DFT results

| Crystal | Symmetry | Case | Functional | Remark | Calculated band-gap energy [eV] | observed |
|---|---|---|---|---|---|---|
| Ru5TaTi4 | P4/mmm | - | HSE06 | - | 0.0 | - |
| lithium platinate | C2/m | (010) facet, film thickness 4.5 Å | HSE06 | doubtful: the run may have ended in a false, metastable or unconverged electronic or spin state | 0.0 | bulk Li2PtO3 (C2/m): band gap = 2.3 eV (UV-visible reflectance) |
| Pd2Ge3 | Pnma | (100) facet, film thickness 8.4 Å | HSE06 | - | 0.0 | - |
| CrTiC | R3m | (11-20) facet, film thickness 10.3 Å | r²SCAN | - | 0.0 | - |
| Sn3Pd2 | P6_3/mmc | - | mBEEF | - | 0.0 | - |
| VPt4Pd2 | C2/m | (110) surface, 10.5 Å film | HSE06 | - | 0.0 | - |
| AlZnY2 | Fm-3m | - | HSE06 | - | 0.0 | - |
| Ti2NAs | R3m | (11-20) facet, film thickness 6.3 Å | HSE06 | - | 0.0 | - |
| TaW6 | R-3 | - | OFR2 | - | 0.0 | - |
| CoSc5 | C2/m | (100) facet, film thickness 10.1 Å | HSE06 | - | 0.0 | - |
| InSbTe2 | P21/m | - | r2SCAN+rVV10 | - | 0.0 | - |
| AlB2As3 | I-4m2 | (100) facet, film thickness 3.5 Å | rSCAN | - | 0.9 | - |
| AlInTe2 | R3m | - | HSE06 | - | 0.0 | - |
| MoTiC | R3m | (11-20) facet, film thickness 4.5 Å | r2SCAN+SOC | - | 0.0 | - |
| IrFr3F6 | Fm-3m | (110) facet, film thickness 6.8 Å | HSE06 | doubtful: the cells may differ in a second way, such as a distortion that only some of them made, so their differences needn't come from the stated change | 2.8 | - |
| Pt4Rh3Ru2 | C2/m | (100) facet, film thickness 21.8 Å | HSE06 | - | 0.0 | - |
| lanthanum indium oxide | Imma | - | HSE06 | - | 4.2 | - |
| titanium(IV) selenide | R-3m | two-dimensional crystal, number of layers: 2 | optB88-vdW | - | 0.0 | TiSe2 (normal phase, 2 trilayers, P-3m1): band gap = 0.05 eV (few layers, film, 2 layers, 300 K, ARPES lineshape fitting) |
| Ga3In2AsSb4 | R3m | (11-20) facet, film thickness 6.6 Å | PBEsol | doubtful: the gap is so narrow that the bands may be crossed or inverted | 0.1 | - |
| NbTa4Ti2 | P-1 | (010) facet, film thickness 18.3 Å | HSE12s | - | 0.0 | - |
| Ga3InAs4 | Amm2 | - | HSE06 | - | 0.9 | In0.25Ga0.75As (alloy, F-43m): band gap = 1.18 eV (film, strained on GaAs, optical measurement) |
| Zn2MgSe3 | I-4m2 | - | HSE03 | - | 2.5 | - |
| Ta2TiGe6 | - | (001) surface slab, ~14 Å thick ({0001} of the parent hexagonal lattice), outermost Ta replaced by Nb | r²SCAN | - | 0.0 | - |
| LiRbTeCl6 | P312 | (11-20) facet, film thickness 6.6 Å | HSE06 | - | 2.9 | - |